Within hybrid DFT (HSE06), perovskite potassium zinc trifluoride in Pm-3m is found to have a shear modulus of a randomly oriented polycrystal of 37.4 GPa, an E<sub>iso</sub> of 96.7 GPa, a Poisson's ratio (polycrystalline average) of 0.292, an elastic stiffness c11 of 131 GPa, an elastic stiffness c12 of 51.1 GPa and an elastic stiffness c13 of 51.1 GPa. As measured, it has a shear modulus of 39.2 GPa (perovskite, 295 K, Hill average of measured single-crystal constants, ultrasonic pulse), a Poisson's ratio of 0.289 (cubic perovskite, 295 K, Hill average of measured single-crystal elastic constants, ultrasonic pulse), a C11 of 134.5 GPa and a C12 of 52.7 GPa. NaCl-type lanthanum monophosphide was studied in DFT (PBE), where its formation energy per atom equals -1.6 eV/atom. As measured, LaP (Fm-3m) has a formation enthalpy of -72.2 kcal/mol (NaCl type). hausmannite (manganomanganic oxide) was studied in BEEF-vdW, where its V/N equals 12 Å³/atom. In the lab, it shows a volume of 11.16 Å³/atom (diffraction). Within DFT (PBEsol), body-centered cubic trisilver phosphate is found to have a formation energy per atom of -1.1 eV/atom. Experimentally, it has a formation enthalpy of -988.31 kJ/mol. LiYF4 in I41/a was studied in rev-vdW-DF2, where its cell length a equals 5.185 Å and its cell length c equals 10.765 Å. When it is measured, a = 5.197, c = 10.735 Å. Within r2SCAN+D4, pseudo-hollandite TlCr<sub>5</sub>Se<sub>8</sub> is found to have a formation energy per atom of -0.9 eV/atom. bixbyite-type dithulium trisulfide (structure relaxed at the r²SCAN level) was studied in LC-ωPBE (remark: 4f levels left out), where its computed smallest direct gap equals 8.10 eV. tetragonal Tl<sub>2</sub>TeBr<sub>6</sub> in P4/mnc was studied in AM05, where its formation energy per atom equals -0.6 eV/atom. Within PBE0, AlSb in F-43m is found to have an ε<sub>∞</sub> of 9.74. Measurements on it find an electronic permittivity of 10.24. orthorhombic Fe<sub>4</sub>O<sub>5</sub> in Cmcm was studied in vdW-DF2, where its V/N equals 11 Å³/atom. Experiment gives it a volume of 9.94 Å³/atom (diffraction). 1T-vanadium(IV) selenide was studied in SCAN, where its cell length a equals 3.405 Å and its cell length c equals 6.348 Å. As measured, it has a = 3.359, c = 6.108 Å (octahedral coordination). cubic Co<sub>2</sub>MnSn in Fm-3m was studied in DFT (r2SCAN), where its net magnetization equals 1.3 Bohr magnetons per atom. In the lab, it shows a saturation moment per atom of 1.27 μB (saturation magnetisation). orthorhombic aluminium tungstate was studied in MS2, where its elastic stiffness c33 equals 133 GPa, its elastic stiffness c44 equals 52.2 GPa and its elastic stiffness c66 equals 33.1 GPa. Ba2YInSe5 in Cmc21 was studied in r2SCAN+D3, where its V/N equals 30 Å³/atom. Experimentally, it has a volume of 29.37 Å³/atom (153 K, diffraction). RhPb in P6/mmm was studied in DFT (r2SCAN), where its cell length a equals 5.707 Å and its cell length c equals 4.468 Å. In experiments on it, a = 5.678, c = 4.428 Å (CoSn type, X-ray diffraction). monoclinic dicesium carbonate (Cs<sub>2</sub>CO<sub>3</sub>) in P2<sub>1</sub>/c was studied in BLYP, where its V/N equals 24 Å³/atom. In experiments on it, the volume is 21.21 Å³/atom (diffraction). titanium nickelide austenite was studied in B3LYP, where its net magnetization equals 1.0 Bohr magnetons per atom. Within DFT (r2SCAN), hexagonal Ba<sub>4</sub>Ge<sub>3</sub>S<sub>9</sub>Cl<sub>2</sub> in P6<sub>3</sub> is found to have a cell length a of 9.893 Å and a cell length c of 12.159 Å. In experiments on it, a = 9.82, c = 12.054 Å (hexagonal). Within optB86b-vdW, Tm2CdS4 in Fd-3m is found to have a V/N of 24 Å³/atom. orthorhombic Cs<sub>2</sub>ZnGe<sub>3</sub>Te<sub>8</sub> in P2<sub>1</sub>2<sub>1</sub>2<sub>1</sub> was studied in BEEF-vdW, where its cell length a equals 8.390 Å, its b-axis length equals 14.112 Å and its cell length c equals 19.325 Å. Measurements on Cs2ZnGe3Te8 (P212121) find a = 8.134, b = 13.114, c = 18.826 Å (293 K, diffraction, on the paper's own axes). trigonal caesium hexafluorohafnate (Cs<sub>2</sub>HfF<sub>6</sub>) in P-3m1 was studied in revPBE+D3 (remark: without LO-TO splitting), where its highest phonon wavenumber at q = 0 (without LO–TO splitting) equals 552 cm-1. BiMg2VO6 in Pnma was studied in HSEsol, where its ε<sub>∞</sub> equals 3.64. Within vdW-DF3-opt2, zinc-blende aluminum monophosphide is found to have a formation energy per atom of -0.7 eV/atom. Experiment gives it a formation enthalpy of -166.5 kJ/mol (single crystal, 298 K). Within r2SCAN0, L12 Cu<sub>3</sub>Au is found to have an incompressibility of 147 GPa. In experiments on it, the bulk modulus is 152 GPa. Within B3LYP, rock-salt SnTe in Fm-3m is found to have a shear modulus of a randomly oriented polycrystal of 26.4 GPa, an E<sub>iso</sub> of 63.8 GPa, a Poisson's ratio (polycrystalline average) of 0.210, an elastic stiffness c11 of 96.5 GPa, an elastic stiffness c12 of 6.7 GPa and an elastic stiffness c13 of 6.7 GPa. When it is measured, the shear modulus is 19.7 GPa (ultrasonic pulse echo), the Young's modulus is 51.2 GPa (ultrasonic pulse echo), the Poisson's ratio is 0.3 (ultrasonic pulse echo), the C11 is 112.5 GPa (298 K) and the C12 is 7.5 GPa (298 K). Within r2SCAN-L, Zn2PN3 in Cmc21 is found to have a cell length a of 9.349 Å, a b-axis length of 5.465 Å and a cell length c of 4.952 Å. When Zn2PN3 (Cmc21) is measured, a = 9.378, b = 5.477, c = 4.924 Å (powder X-ray diffraction, on the paper's own axes). Heusler Pd<sub>2</sub>HfAl was studied in PBE0, where its cell length a equals 6.394 Å. Experimentally, Pd2HfAl (Fm-3m) has a = 6.376 Å (polycrystal, powder XRD). defect chalcopyrite mercury selenogallate was studied in hybrid DFT (HSE06), where its computed smallest direct gap equals 1.83 eV. Measurements on it find a smallest direct gap of 1.95 eV (thiogallate, 300 K, optical). triclinic Ag<sub>6</sub>Mo<sub>10</sub>O<sub>33</sub> in P-1 was studied in DFT (LDA) (remark: it relaxed far from the starting structure), where its V/N equals 13 Å³/atom. Experiment gives it a volume of 13.71 Å³/atom (diffraction). B2 ScPt in Pm-3m was studied in rev-vdW-DF2, where its V/N equals 18 Å³/atom. As measured, it has a volume of 17.45 Å³/atom (diffraction). rutile-type iron difluoride was studied in MS2 (remark: in its own antiferromagnetic order), where its net magnetization equals 0.0 Bohr magnetons per atom. When FeF2 (amorphous) is measured, the saturation moment per atom is 1.3 μB (film, approximate; saturated at high field, below 21 K, magnetization). Y3Fe5O12 in Ia-3d was studied in r2SCAN+rVV10, with HSE06's ε∞, where its low-frequency dielectric constant equals 17. When Y3Fe5O12 (Ia-3d) is measured, the static permittivity is 15 (garnet, commercial microwave garnet).